DFT results

* Ag2AlAsS4 (P1, No. 1): r2SCAN (remark: without LO-TO splitting) highest-frequency Γ mode without LO–TO splitting 503 1/cm
* RbGaS2 (C2/c, No. 15): r²SCAN and r²SCAN+rVV10 electronic dielectric constant 4.02, ionic dielectric constant 4.04, refractive index (RI) 2.01, optical birefringence 0.088, below-bandgap Fresnel reflectance 0.112, electronic polarizability 12.4 Å³ per formula unit
* Y2Ag2SeS3 (Cm, No. 8): r2SCAN square root of the a-axis mean-square displacement of Se at 298 K 0.082 Å, square root of the b-axis mean-square displacement of Se at 298 K 0.113 Å, 298 K rms displacement ⟨u_c²⟩^(1/2) of selenium atoms 0.097 Å, square root of the a-axis mean-square displacement of S at 298 K 0.102 Å, square root of the b-axis mean-square displacement of S at 298 K 0.095 Å, 298 K rms displacement ⟨u_c²⟩^(1/2) of sulfur atoms 0.098 Å
* PbSe3 (P21/m, No. 11), positive charge carriers (holes): HSE06 + spin-orbit coupling S (600 K, doping 1e+18 cm⁻³) 254 uV/K, S (600 K, doping 1e+19 cm⁻³) 403 uV/K, S (600 K, doping 1e+20 cm⁻³) 229 uV/K, S (600 K, doping 1e+21 cm⁻³) 74 uV/K
* BaTaO2N (P4/mmm): r2SCAN calculated minimum direct energy gap 0.72 eV, calculated SOC-corrected band gap 0.63 eV; vs experiment: BaTaO2N (cubic perovskite, Pm-3m): band gap = 1.8 eV (powder, diffuse reflectance)
* AgF (P63/mmc), holes: HSE06 + spin-orbit coupling max. power factor/τ (T = 300 K) 32 ×10¹⁰ W/(m K² s), max. power factor/τ (T = 600 K) 53 ×10¹⁰ W/(m K² s), max. power factor/τ (T = 900 K) 65 ×10¹⁰ W/(m K² s)
* CdSnAsP (I212121): r²SCAN+rVV10 (remark: without LO-TO splitting) highest-frequency Γ mode without LO–TO splitting 329 1/cm
* SrRuO3 (SRO) (C2/c, No. 15): r2SCAN (remark: has imaginary modes) most negative vibrational frequency of the lattice -38 1/cm
* ordered In0.5Ga0.5N (Pmc21, No. 26), positive charge carriers (holes): r²SCAN + spin-orbit coupling (remark: The undoped crystal's own electrons and holes change the coefficient by 10 μV/K or more up to 10¹⁸ per cm³ at 900 K, and the second set's often at heavier doping and lower temperature too. Those values hang on the gap, and on giving electrons and holes the same relaxation time. r2SCAN usually makes a gap too narrow. HSE06 gives these bands a gap of 1.60 eV) max. power factor/τ (T = 300 K) 10 ×10¹⁰ W/(m K² s), max. power factor/τ (T = 600 K) 31 ×10¹⁰ W/(m K² s), max. power factor/τ (T = 900 K) 55 ×10¹⁰ W/(m K² s)
* Mn2Ga2Se5 (P-3m1, No. 164): r²SCAN+rVV10 (remark: without LO-TO splitting) highest-frequency Γ mode without LO–TO splitting 316 1/cm
* Mg2MnHfO6 (R3, No. 146), evaluated at temperature T = 300 K: r²SCAN+U phonon frequency below which 50% of the heat is carried 68 1/cm, phonon frequency below which 90% of the heat is carried 190 1/cm
* Zr3Pd4Bi2Sb2 (I-42m, No. 121), n-type carriers: r²SCAN + spin-orbit coupling (remark: The undoped crystal's own electrons and holes change the coefficient by 10 μV/K or more up to 10¹⁸ per cm³ at 600 K and up to 10¹⁹ at 900 K, and the second set's often at heavier doping and lower temperature too. Those values hang on the gap, and on giving electrons and holes the same relaxation time. HSE06 gives these bands a gap of 0.78 eV) max. power factor/τ (T = 300 K) 13 ×10¹⁰ W/(m K² s), max. power factor/τ (T = 600 K) 38 ×10¹⁰ W/(m K² s), max. power factor/τ (T = 900 K) 62 ×10¹⁰ W/(m K² s)